Compound & Symmetry & Functional & Remark & Result & expt. \\
\hline
cubic antiperovskite Mg3SbN & - & DD-r²SCANH with spin-orbit coupling & - & computed band gap 1.48 eV & Mg3SbN (Pm-3m): smallest direct gap = 1.3 eV (film, 295 K, optical absorption onset) \\
PtKRbTe2 & Imm2, #44 & DFT-HSE06 & - & computed band gap 1.59 eV & - \\
SrTl2F4 & P-3m1, #164 & DFT-r2SCAN & - & highest vibration at Γ, without the longitudinal shift 319 cm⁻¹; strongest Raman line between 120 and 400 cm⁻¹ 183 cm⁻¹; scattering efficiency of the strongest Raman line between 120 and 400 cm⁻¹ 42.0 10⁻⁹ per cm and steradian; scattering efficiency of all the Raman lines between 120 and 400 cm⁻¹, longitudinal ones aside 88.1 10⁻⁹ per cm and steradian; share of the strongest Raman line between 120 and 400 cm⁻¹ in the spectrum's area 24 % & - \\
AcYCs2S4 & P2/m, #10 & DFT-PBEsol & - & electronic permittivity 4.94; lowest optical vibration at Γ 44 cm⁻¹; highest vibration at Γ, with the longitudinal shift 279 cm⁻¹ & - \\
MgNaP & Pnma, #62 & DFT-r2SCAN & - & volume 19.9 Å³ per atom & - \\
Sn2CuNi & P6_3/mmc, #194 & DFT-PBEsol & - & resistivity at 300 K of a square wire 8 nm wide 18.6 μΩ cm & - \\
Ti2O3(OH)2·2H2O & Cm & DFT-HSE06 & - & computed least direct gap 4.65 eV & - \\
Ti3TlN & Pm-3m & DFT-r2SCAN & - & net moment 0.00 μB per atom & - \\
AlFe16Ti7Si8 & Fm-3m, #225 & DFT-r2SCAN & - & density 6.87 g/cm³; energy above competing phases 11 meV/atom; cohesive energy 5.12 eV/atom; states at Fermi level 0.33 per eV per atom & - \\
SrPd2Zn2 & I4/mmm & DFT-r2SCAN & - & volume 19.9 Å³ per atom & - \\
NbTlOF4 & Ama2, #40 & r²SCAN+rVV10 & - & energy of formation -2.97 eV per atom & - \\
PbSnS2 & Pmc21 & DFT-HSE06 & - & computed band gap 0.16 eV & PbSnS2 (Pnma): optical gap = 1.05 eV \\
Sn4Sb3 & C2/m, #12 & DFT-r2SCAN & - & resistivity at 300 K of a square wire 8 nm wide in r2SCAN 27.7 μΩ cm & - \\
TmOCl & R-3m, #166 & vdW-DF-cx & 4f moments left out & net moment of a free layer 0 μB per nm² & - \\
double half-Heusler NiFeTi2Sb2 & - & DFT-HSE06 & - & computed least direct gap 1.36 eV & - \\
ZrAl4N5 & R3m, #160 & DFT-PBEsol & - & mean linear thermal expansion at 300 K in the full quasi-harmonic approximation by PBEsol 5.0 10⁻⁶/K; share of the other modes' expansion at 300 K that stiffening modes cancel, by PBEsol 1 % & - \\